DFT results

r2SCAN0 run on Zn3CdS2Se2 [P3m1, No. 156] finished: calculated Eg^dir = 2.764 eV
GGA-PBEsol run on MgS [P63mc], -3% biaxial strain in the (0001) plane finished: calculated Eg^dir = 3.340 eV
HSE06 hybrid DFT run on InS (indium monosulfide) [P6_3/mmc, No. 194] finished: calculated Eg^dir = 1.498 eV [experimental value: InS (Pnnm): smallest direct gap = 2.44 eV (single crystal, 300 K, optical measurements)]
GGA-PBEsol run on Al2YN3 [P-3m1, No. 164], fixed YSc2N3 cell finished: calculated Eg^dir = 1.678 eV